Calculated properties

Measurements on LiI (Fm-3m) find a highest zone-centre phonon of 144 cm⁻¹ (film, far-infrared transmission). LiI [Fm-3m] was studied in GGA-PBEsol (remark: without LO-TO splitting), where its highest phonon wavenumber at q = 0 (without LO–TO splitting) equals 164 cm⁻¹.

When unstrained GeO2 (rutile-type, P42/mnm) is measured, the highest zone-centre phonon is 873 cm⁻¹ (300 K, micro-Raman spectroscopy). Within GGA-PBE, tetragonal germania (-3.6% biaxial strain in the (001) plane, other dimensions held) (remark: without LO-TO splitting) is found to have a highest phonon wavenumber at q = 0 (without LO–TO splitting) of 854 cm⁻¹.

In experiments on LiCl (Fm-3m), the highest zone-centre phonon is 201 cm⁻¹ (film, far-infrared transmission). rocksalt lithium chloride (at 2.5 GPa) was studied in GGA-PBE (remark: without LO-TO splitting), where its highest phonon wavenumber at q = 0 (without LO–TO splitting) equals 215 cm⁻¹.

strontium phosphide (SrP) [P-62m] was studied in GGA-PBEsol (remark: without LO-TO splitting), where its highest phonon wavenumber at q = 0 (without LO–TO splitting) equals 423 cm⁻¹.

Within MACE-MPA-0 (machine-learned potential), CNTiV [P3m1] (remark: without LO-TO splitting) is found to have a highest phonon wavenumber at q = 0 (without LO–TO splitting) of 658 cm⁻¹.

Within GGA-PBEsol, cadmium cyanamide [R-3m] (at 20 GPa) (remark: without LO-TO splitting) is found to have a highest phonon wavenumber at q = 0 (without LO–TO splitting) of 2197 cm⁻¹.

Experiment gives Ga2S3 (Cc) a highest zone-centre phonon of 411 cm⁻¹ (powder, infrared spectroscopy). Ga2S3 [R-3c] was studied in GGA-PBEsol (remark: without LO-TO splitting), where its highest phonon wavenumber at q = 0 (without LO–TO splitting) equals 362 cm⁻¹.

Experiment gives unstrained MgO (rocksalt, Fm-3m) a highest zone-centre phonon of 396 cm⁻¹ (single crystal, 300 K, infrared spectroscopic ellipsometry). magnesium oxide (-1% biaxial strain in the (111) plane) was studied in GGA-PBEsol (remark: without LO-TO splitting), where its highest phonon wavenumber at q = 0 (without LO–TO splitting) equals 410 cm⁻¹.

intermetallic TaMo3 [Pm-3m] was studied in MACE-MPA-0 (machine-learned potential) (remark: without LO-TO splitting), where its highest phonon wavenumber at q = 0 (without LO–TO splitting) equals 191 cm⁻¹.

BeMoO4 [F-43m] was studied in PET-OMat-S+D3(BJ) (machine-learned potential) (remark: without LO-TO splitting), where its highest phonon wavenumber at q = 0 (without LO–TO splitting) equals 999 cm⁻¹.

When ZnS (F-43m) at ambient pressure is measured, the highest zone-centre phonon is 276.9 cm⁻¹ (inelastic neutron scattering at room temperature). cubic zinc sulphide (at 1.5 GPa) was studied in GGA-PBEsol (remark: without LO-TO splitting), where its highest phonon wavenumber at q = 0 (without LO–TO splitting) equals 289 cm⁻¹.

Within PET-OMat-S (machine-learned potential), layered LiO2Rh (+1.6% uniaxial strain along [11-20], other dimensions held) (remark: without LO-TO splitting) is found to have a highest phonon wavenumber at q = 0 (without LO–TO splitting) of 491 cm⁻¹.

hafnium titanium carbide (HfTi3C4) [P4/mmm] was studied in r²SCAN (remark: without LO-TO splitting), where its highest phonon wavenumber at q = 0 (without LO–TO splitting) equals 705 cm⁻¹.

NbCoCuAl [P4mm] was studied in GGA-PBEsol (remark: without LO-TO splitting), where its highest phonon wavenumber at q = 0 (without LO–TO splitting) equals 330 cm⁻¹.

Within MACE-MPA-0 (machine-learned potential), Al2AsP [R-3m] (remark: without LO-TO splitting) is found to have a highest phonon wavenumber at q = 0 (without LO–TO splitting) of 286 cm⁻¹.

Within r²SCAN, Hf2Li [I4/mmm] (remark: without LO-TO splitting) is found to have a highest phonon wavenumber at q = 0 (without LO–TO splitting) of 379 cm⁻¹.

In the lab, Cs2AgBiCl6 (Fm-3m) at ambient pressure shows a highest zone-centre phonon of 280 cm⁻¹ (single crystal, Raman spectroscopy at 532 nm). cesium silver bismuth chloride double perovskite (at 4 GPa) was studied in GGA-PBEsol (remark: without LO-TO splitting), where its highest phonon wavenumber at q = 0 (without LO–TO splitting) equals 325 cm⁻¹.

Within MACE-MPA-0 (machine-learned potential), scandium gallium aluminum nitride (ScGaAl2N4) [P-42m] (+3.6% biaxial strain in the (001) plane, other dimensions held) (remark: without LO-TO splitting) is found to have a highest phonon wavenumber at q = 0 (without LO–TO splitting) of 640 cm⁻¹.

Within GGA-PBEsol, CNNbZr [P3m1] (remark: without LO-TO splitting) is found to have a highest phonon wavenumber at q = 0 (without LO–TO splitting) of 710 cm⁻¹.

In the lab, ZrC (Fm-3m) shows a zone-centre TO phonon of 13 THz, or 434 cm⁻¹ (zone-centre optical mode, TO and LO not distinguished). rocksalt zirconium carbide was studied in DFT-LDA (remark: without LO-TO splitting), where its highest phonon wavenumber at q = 0 (without LO–TO splitting) equals 452 cm⁻¹.

L10 CuNi [P4/mmm] was studied in PET-OMAD-S (machine-learned potential) (remark: without LO-TO splitting), where its highest phonon wavenumber at q = 0 (without LO–TO splitting) equals 286 cm⁻¹.

ruthenium nickel germanide (RuNiGe2) [P4/mmm] was studied in r²SCAN (remark: without LO-TO splitting), where its highest phonon wavenumber at q = 0 (without LO–TO splitting) equals 258 cm⁻¹.

Within GGA-PBE, D022 vanadium trialuminide (-1.6% uniaxial strain along [110]) (remark: without LO-TO splitting) is found to have a highest phonon wavenumber at q = 0 (without LO–TO splitting) of 407 cm⁻¹.

Within MACE-MPA-0 (machine-learned potential), C11b PdTi2 (-0.75% biaxial strain in the (001) plane) (remark: without LO-TO splitting) is found to have a highest phonon wavenumber at q = 0 (without LO–TO splitting) of 324 cm⁻¹.